Ba5Si3 (I4/mcm) by r²SCAN+rVV10 → volume per atom 36.8 Å³ per atom [lab value: Ba5Si3 (P4/ncc): volume = 36.84 Å³/atom (298 K, diffraction)]
SiO2: α-quartz with 1 B, 1 Na and 1 H added, and 1 O removed, in charge state +2, structure aa67d4 by our DFT code (PBEsol) → total energy change from the initial state -2.59 eV
tetragonal Br₅CsPb₂, Se incorporated on the Br sublattice (SeBr) by r²SCAN+rVV10, against HSE06's band edges → donor ionization energy ΔE_D from the conduction band edge 2.83 eV, acceptor ionization energy of the dopant 1.05 eV, trap depth of the deepest defect level, relative to the nearest band edge 1.05 eV
NaCl-type yttrium monoselenide by DFT-r2SCAN → E_surf for the lowest-energy termination of the most easily formed face 0.47 J m-2, electron work function for the energetically most favorable surface orientation and termination 2.74 eV
AlF₂H (C2/c) by DFT-HSE06 → calculated bandgap energy 7.34 eV
two-thirds H-terminated, one-third Sb-terminated Si(111) surface held at −1% strain by our DFT code (LDA) → energy change upon grafting -0.252 eV per site
Cu₄LaY (P6/mmm) by DFT-r2SCAN → density ρ 6.88 g/cm3, energy relative to the most stable decomposition products 4 meV atom⁻¹, E_coh per atom 4.15 eV atom⁻¹, DOS at E_F 0.54 per eV per atom
20 um 3C-C with 4E15/cm3 doping by Quantum ESPRESSO (PBE) (remark: an upper limit) → log10 tunnel current at BV -20 A/cm²
(210)-oriented LiPbPtY surface (F4̄3m) by DFT-r2SCAN → work function 3.18 eV
(101̄0)-oriented Pt₅Sn surface (P6̄2m) by DFT-r2SCAN → work function 5.06 eV
(101̄0)-oriented InIrLa surface (P6̄2m) by PET-MAD, on structures that it relaxed and DFT didn't (remark: on (10−10), nearest to In and Ir) → N₂ dissociation barrier starting from the gas-phase molecule, with energies and relaxed structures from a machine-learned interatomic potential 0.73 eV, N₂ dissociation barrier from the adsorbed state, with energies and relaxed structures from a machine-learned interatomic potential 1.11 eV, energy of the N₂ dissociation transition state, optimised and evaluated with a machine-learned interatomic potential 0.73 eV, E_ads(dissociated N₂, adjacent fragments, MLIP//MLIP) -0.25 eV
Ag₂Br₃Cs₂I (P4̄m2) by r²SCAN+rVV10 → formation energy from the elements -1.19 eV atom⁻¹
BP:Be ([Be] = 10^18 cm⁻³, growth temperature 1100 °C, anion share 1) by VASP (PBEsol) (remark: in holes, at the solubility limit) → common logarithm of the doping limit per cubic centimetre 18.55
MoTe2: monolayer MoTe2 with 3 Mo added, structure 31c1c0 by our DFT code (PBEsol) → total energy change from the initial state -1.42 eV
(001)-oriented PbFCl-type lanthanum fluoroselenide surface by r²SCAN+rVV10 → ionization energy 6.44 eV
GaSb:Be ([Be] = 10^18.85 cm⁻³, growth temperature 550 °C, anion share 0.5) by HSE (33% exact exchange) defect energies in mass action (remark: in holes, at the solubility limit) → common logarithm of the doping limit per cubic centimetre 19.61